Simulation summary

- GaLa₂Si₃ (Pmm2): r2SCAN meta-GGA mean atomic volume 22 Å3/atom
- CuGaRhO4 (Imma): r2SCAN+U mean atomic volume 11 Å3/atom
- CuPdSrSb₂ (P4/nmm): r2SCAN meta-GGA mean atomic volume 23 Å3/atom
- ScRh2In (P4/mmm): r2SCAN meta-GGA mean atomic volume 16 Å3/atom
- Y2Ir5Zn5 (Pmmm): r2SCAN meta-GGA mean atomic volume 17 Å3/atom
- InPt₂Sr₈ (C2/m): r2SCAN meta-GGA mean atomic volume 38 Å3/atom
- Zn₁₂Pd₃Mn (P4/mmm): r2SCAN meta-GGA mean atomic volume 14 Å3/atom
- CuAg₂BrCl₃ (R3̄m): r2SCAN+U mean atomic volume 23 Å3/atom
- Eu3Os2O10 (C2/m): r2SCAN meta-GGA mean atomic volume 12 Å3/atom
- MgCr₂O₁₀P₂ (P1): r2SCAN+U mean atomic volume 11 Å3/atom
- Zn₁₇Sm₂ (P6₃/mmc): r2SCAN meta-GGA mean atomic volume 16 Å3/atom [measured: Zn17Sm2 (R-3m): volume 16.31 Å³/atom (diffraction)]
- TiFeSbO₆ (P3̄1c): r2SCAN+U mean atomic volume 11 Å3/atom